DFT results

Experimentally, unstrained Zr3N4 (cubic Th3P4 type, I-43d) has a band gap of 1.6 eV (direct; spectroscopy combined with theory, soft X-ray spectroscopy).
Task: estimate the HSE result for cubic Zr3N4 (-1% biaxial strain in the (001) plane).
Answer: calculated band gap 1.5 eV

Q: What does HSE give for LaAu2Zn3 (P6/mmm)?
A: The calculated band gap is 0.0 eV.

Q: What does HSE give for BaCaZnCd (F-43m)?
A: The calculated band gap is 0.0 eV.

Task: estimate the optB86b-vdW result for Al5PBi2Sb2 (Imm2).
Answer: calculated band gap 0.5 eV

Q: What does GGA-PBEsol give for HfRu3N4 (Pm-3m)?
A: The calculated band gap is 0.0 eV.

In the lab, NiMn (L1_0, P4/mmm) shows a band gap of 0 eV (a metal, no gap).
Task: estimate the HISS result for NiMn (Pmmn).
Answer: calculated band gap 0.0 eV

Task: estimate the r²SCAN result for Zr8Se3S (Imm2).
Answer: calculated band gap 0.0 eV

Q: What does PBEsol+DMFT give for wurtzite-derived Zn3MoN4?
A: The calculated band gap is 2.5 eV.

Q: What does OFR2 give for CdZn3S3Te (P3m1)?
A: The calculated band gap is 0.4 eV.

Q: What does HSE12+SOC give for LaNiZnGa (R3m)?
A: The calculated band gap is 0.0 eV.

Task: estimate the HSE result for KYF4 (P4/mmm).
Answer: calculated band gap 8.7 eV

Q: What does rVV10 give for HfVTi2S8 (P3m1) (on the lattice of HfZrTi2S8)?
A: The calculated band gap is 0.0 eV.

Task: estimate the HSE result for CdIn2SnN4 (I-42m).
Answer: calculated band gap 0.6 eV

Task: estimate the HSE result for Ge2SSeTe2 (P3m1) (on the lattice of Hf2SSeTe2).
Answer: calculated band gap 0.0 eV

As measured, unstrained In2O3 (corundum (α), R-3c) has an optical gap of 3.7 eV.
Q: What does HSE give for corundum-type In2O3 (R-3c) (+1.5% biaxial strain in the (11-20) plane)?
A: The calculated band gap is 2.6 eV.

Task: estimate the HSE result for VW2N3 (P-62c).
Answer: calculated band gap 0.0 eV

When AuAl (monoclinic B31, P21/m) is measured, the band gap is 0 eV (metallic, no gap).
Task: estimate the vdW-DF-C09 result for AuAl (Pnma) (remark: doubtful: it relaxed to a cell whose proportions differ from the given one's by over 8%).
Answer: calculated band gap 0.0 eV

Q: What does HSE give for In2GaAs2Sb (P1)?
A: The calculated band gap is 0.3 eV.

Task: estimate the LAK result for VMo2 (P-3m1).
Answer: calculated band gap 0.0 eV

Q: What does AM05 give for Sr2CdO3 (P-3m1)?
A: The calculated band gap is 2.2 eV.

Q: What does HSE give for NbMo2Si6 (C222) (+1% biaxial strain in the (001) plane)?
A: The calculated band gap is 0.0 eV.

In the lab, unstrained SrAl2O4 (P21) shows an optical gap of 6.5 eV (onset of fundamental absorption in VUV spectra).
Task: estimate the DD-r2SCANH result for SrAl2O4 (C2) (+1.5% biaxial strain in the (010) plane, other dimensions held).
Answer: calculated band gap 7.8 eV

Task: estimate the HSE result for Cu2ZnZrSe4 (I-42m) (+4.5% shear strain between [001] and [100]).
Answer: calculated band gap 1.8 eV

Measurements on AsSBr (phase not stated) find an optical gap of 2.67 eV (absorption edge).
Q: What does HSE06+D3 give for AsSBr (P21/m)?
A: The calculated band gap is 1.9 eV.